compound  space group  case  observed  functional  result
HfVNb₂N₄  P2/m, no. 10  -  -  GGA-PBEsol  calculated electronic band gap 0.00 eV
21R-silicon carbide  -  -  SiC (P3m1): volume 10.33 Å³/atom (diffraction)  DFT-LDA  cell volume per atom 10.1 Å3/atom
ordered Tl₂CTe₀.₅Se₀.₂₅S₀.₂₅  R3m, no. 160  -  -  GGA-PBEsol  calculated electronic band gap 0.00 eV
Mn₂NiAgSb₂  R3m, no. 160  lattice fixed to that of Mn₂NiCuSb₂  -  GGA-PBEsol  calculated electronic band gap 0.00 eV